We ran DFT-PBEsol on CaLuB6C6 (space group R3m) and found that its atomic volume is 9.6 Å3/atom.
We ran CHGNet 0.3.0 (machine-learned potential) on Be2RuPt (space group P4/mmm) (at 4 GPa) and found that its atomic volume is 10.9 Å3/atom.
When aluminum tantalate (AlTaO4) (space group I-4m2, #119) ((001) plane strained biaxially by -1%) is calculated with DFT (r2SCAN), the atomic volume is 11.3 Å3/atom. In the lab, unstrained AlTaO4 (C2/m) shows a volume of 11.73 Å³/atom (diffraction).
When NiCo4Si10 (space group C2/m, #12) is calculated with DFT (r2SCAN), the atomic volume is 12.6 Å3/atom.
We ran MACE-MPA-0+D3(BJ) (machine-learned potential) on WSSe (space group P-6m2, #187) (P-6m2 atomic arrangement with 5% mixed pairs) and found that its atomic volume is 19.1 Å3/atom.
When MoVSSe3 (space group P3m1) (-1% biaxial strain in the (0001) plane) is calculated with PBE+D3(BJ), the atomic volume is 18.5 Å3/atom.
When CdZnAsCl (space group R3m) is calculated with PBE+D3(BJ), the atomic volume is 26.9 Å3/atom.
When Ti3HfSi4 (space group Pmmm, #47) is calculated with SevenNet-l3i5 (machine-learned potential), the atomic volume is 15.4 Å3/atom.
When NiY (space group Pm-3m, #221) is calculated with DFT-PBE, the atomic volume is 19.4 Å3/atom. When NiY (Pnma) is measured, the volume is 20.34 Å³/atom (diffraction).
We ran DFT-PBE on HgIn2Se4 (space group I-4) and found that its atomic volume is 29.8 Å3/atom. Experiment gives it a volume of 28.00 Å³/atom (diffraction).
We ran PET-OMat-S (machine-learned potential) on Nb2LiNaO6 (space group R3, #146) ((0001) plane strained biaxially by -1.2%) and found that its atomic volume is 11.8 Å3/atom.
We ran PET-MAD-S 1.6+D3(BJ) (machine-learned potential) on anatase-type tin dioxide and found that its atomic volume is 13.6 Å3/atom. Experimentally, SnO2 (P42/mnm) has a volume of 11.92 Å³/atom (diffraction).